formula; space group; case; measured; functional; remark; average volume per atom [Å³ per atom]
L10 NiPt; P4/mmm; no spin; -; PBE; -; 13.3
Al1 Co1 Pt1 Ti1; Pmmm, No. 47; -; -; MACE-MPA-0 (machine-learned potential); -; 13.9
Si4 Ta1 Zr1; F222, No. 22; -; -; PBE; -; 15.6
Al1 B1 Sb2; Pmma, No. 51; 1.5 GPa; -; rev-vdW-DF2; -; 21.4
HfZrO₄ (hafnium zirconate); Cmmm, No. 65; -; -; PBEsol; -; 12.5
CuFeSe₂ (copper iron diselenide); P-42m, No. 111; -; CuFeSe2 (P-42c): volume = 21.12 Å³/atom (diffraction); PET-OMat-S (machine-learned potential); not the ground state; 21.4
Se7 Te1 W2 Zr2; P3m1, No. 156; -; -; rev-vdW-DF2; -; 23.3
Hg4 Se5 Zn1; R3m, No. 160; (0001) in-plane biaxial strain of +1%; -; CHGNet 0.3.0 (machine-learned potential); -; 29.4